First-principles data

Calculations on tetragonal ordered PbZr₀.₅Ti₀.₅O₃ (P4mm) (+1% uniaxial strain along [110], other dimensions held) with GGA-PBE yield a strain energy per atom of 0.810 meV per atom and a σ (uniaxial, tension positive) of 1.996 GPa.

With GGA-PBE, we obtain for cubic Bi₂CaLaO₆ (Fm3̄m) a bulk modulus B of 112 GPa.

Calculations on cubic Fe₄N (Pm3̄m) (+1% uniaxial strain along [001]) with revPBE yield a net spin moment of 1.79 μB/atom. In experiments on unstrained Fe4N (γ', Pm-3m), the saturation moment per atom is 1.76 μB (low temperature).

Calculations on tetragonal O₃PbTi with GGA-PBE (remark: doubtful: it relaxed to a cell whose proportions differ from the given one's by over 8%) yield a V/N of 14.1 Å³/atom. In the lab, O3PbTi (P4mm) shows a volume of 12.66 Å³/atom (90 K, diffraction).

Calculations on monoclinic ordered In₀.₂₅Ga₀.₅Al₀.₂₅As (Pm) with PET-MAD-S 1.6 (machine-learned potential) yield a V/N of 24.1 Å³/atom.

Calculations on BC2N (P2221) (-1.6% biaxial strain in the (010) plane) with GGA-PBEsol yield a static dielectric constant of 6.6.

Calculations on NaCuSe (P4/nmm) (-1.2% uniaxial strain along [110]) with RPBE (remark: without LO-TO splitting) yield a highest optical phonon frequency at Γ of 187 cm⁻¹.

With MACE-MPA-0 (machine-learned potential), we obtain for trigonal ordered In₁.₅Al₁.₅NP₂ (P3m1) a GH of 31.10 GPa, a VRH-averaged elastic modulus E of 83.09 GPa, an elastic tensor component C11 of 116.3 GPa, an elastic tensor component C12 of 69.53 GPa, an elastic tensor component C13 of 53.68 GPa and an elastic tensor component C33 of 179.9 GPa.

Calculations on Au5Ag6Al3 (P3m1) with GGA-PBEsol yield a mass density of 12.29 g/cc, an average nearest-neighbour interatomic distance of 2.765 Å, an a of 2.912 Å, a c of 31.50 Å and a mean bond length between the Al site and its 12 nearest neighbours of 2.813 Å.

With rev-vdW-DF2, we obtain for 1T-WSe2 (P-3m1) a V/N of 20.5 Å³/atom. Measurements on WSe2 (P63/mmc) find a volume of 20.15 Å³/atom (diffraction).

Calculations on cubic Mo₇Ru (Im3̄m) with LDA yield a V/N of 14.9 Å³/atom.

Calculations on tetragonal NaPb (P4/mmm) with GGA-PBEsol yield an elastic tensor component C13 of 16.69 GPa, an elastic tensor component C33 of 40.69 GPa, an elastic tensor component C44 of 14.40 GPa, a Poisson's ratio (Voigt–Reuss–Hill average) of 0.276, a longitudinal sound velocity vl (polycrystalline) of 2.617 km s⁻¹ and a speed of sound (shear waves, polycrystal) of 1.455 km s⁻¹.

Calculations on Al2TeSe (R3m) with PBE+D3(BJ) yield an a of 3.901 Å, a c of 24.93 Å, a mass density of 3.950 g/cc, an average nearest-neighbour interatomic distance of 2.549 Å, a minimum first-shell distance around Se of 2.505 Å and a largest Se–ligand distance in the first coordination shell of 2.505 Å.

With GGA-PBE, we obtain for rutile NbO₂ a V/N of 11.9 Å³/atom. Experimentally, NbO2 (I41/a) has a volume of 11.69 Å³/atom (diffraction).

Calculations on trigonal CoNiRuSi₆ (P3m1) (at 4.5 GPa) with r²SCAN yield an electronic density of states near the Fermi level (within about 0.2 eV) of 0.300 states/eV per atom.

With Stillinger-Weber (force field), we obtain for Cd7ZnTe8 (P3m1) a bulk modulus B of 44 GPa.

With GGA-PBEsol, we obtain for orthorhombic SiTi (Cmmm) a V/N of 14.1 Å³/atom.

Calculations on monoclinic Al₂N₇Sc₅ (C2/m) with r²SCAN yield a ΔEf of -1.90 eV per atom.

Calculations on SnGeO4 (Cmmm) (+1.5% uniaxial strain along [100]) with HSE06@PBE yield a theoretical bandgap of 2.25 eV.

Calculations on Hf2TaTiN4 (Cmmm) with LDA yield a theoretical bandgap of 0.00 eV.

Calculations on KAuS (Cmcm) (-1.6% uniaxial strain along [001]) with r²SCAN yield a directionally averaged hole effective mass (harmonic mean) of 0.914 m_e.

With GGA-PBE, we obtain for GaAl2B2N5 (R3m) (R3m order with 0% unlike pairs) (remark: doubtful: it includes the strain energy of another functional's geometry) a relative energy vs. the R3m ordering with 25% heteroatomic pairs of -8.579 meV per atom.

With GGA-PBEsol, we obtain for cubic O₄SZn (F4̄3m) (at 6 GPa) a theoretical bandgap of 4.94 eV.

With GGA-PBE, we obtain for SbNiO3 (R3) a V/N of 12.0 Å³/atom.

Calculations on hexagonal MoReSe₄ (P6̄m2) with PBE+D3(BJ) yield a theoretical bandgap of 0.00 eV.

Calculations on trigonal Al₂B₃GaN₆ (P3m1) with LAK yield a V/N of 8.5 Å³/atom.

With GGA-PBEsol, we obtain for In2PAs (R-3m) a V/N of 21.5 Å³/atom.

With GGA-PBEsol, we obtain for SiSn (Imm2) a V/N of 26.7 Å³/atom.

With rev-vdW-DF2, we obtain for trigonal HgPbS₂ (P3m1) a V/N of 30.5 Å³/atom.

With GGA-PBE, we obtain for tetragonal Al₅CuMo₂ (P4/mmm) an a of 3.779 Å, a c of 8.284 Å, a mass density of 5.478 g/cc and an average nearest-neighbour interatomic distance of 2.672 Å.

With vdW-DF-cx, we obtain for cubic ordered Ba₀.₅Ca₀.₅NbO₃ (Fm3̄m) a V/N of 13.3 Å³/atom.

With LDA (VWN), we obtain for trigonal S₆Sn₂V (P3̄m1) a net spin moment of 0.11 μB/atom.